DFT-r2SCAN gives HfTi2 [C2/m] (-2.4% uniaxial strain along [001]) a volume of 18.8 Å³ per atom.

GFN1-xTB (tight binding) predicts that trigonal Sn3Ge5 [P3m1, No. 156] (-1% [1-100] uniaxial strain) has a volume of 27.2 Å³ per atom.

In the lab, unstrained SnS (Pnma) shows a volume of 24.54 Å³/atom (diffraction). rev-vdW-DF2 gives β-SnS [Cmcm] (-1.6% uniaxial strain along [001]) a volume of 24.0 Å³ per atom.

When unstrained Hf3Ni2Si3 (Cmcm) is measured, the volume is 15.35 Å³/atom (diffraction). DFT-PBEsol predicts that Hf3Ni2Si3 [Cmcm] (+2.4% biaxial strain in the (100) plane) has a volume of 15.3 Å³ per atom.

Experimentally, GaF3 (R-3c) has a volume of 11.77 Å³/atom (293 K, diffraction). DFT-PBEsol predicts that GaF3 [R-3c] has a volume of 11.7 Å³ per atom.

DFT-PBEsol predicts that tetragonal MgCd4Se2Te3 [I-4m2, No. 119] has a volume of 31.2 Å³ per atom.

rSCAN predicts that cubic Rb2VNbO6 [Fm-3m, No. 225] has a volume of 12.4 Å³ per atom.

DFT-r2SCAN predicts that monoclinic Ta4WTi2C7 [Cm, No. 8] (-2.4% (001) biaxial strain) has a volume of 10.4 Å³ per atom.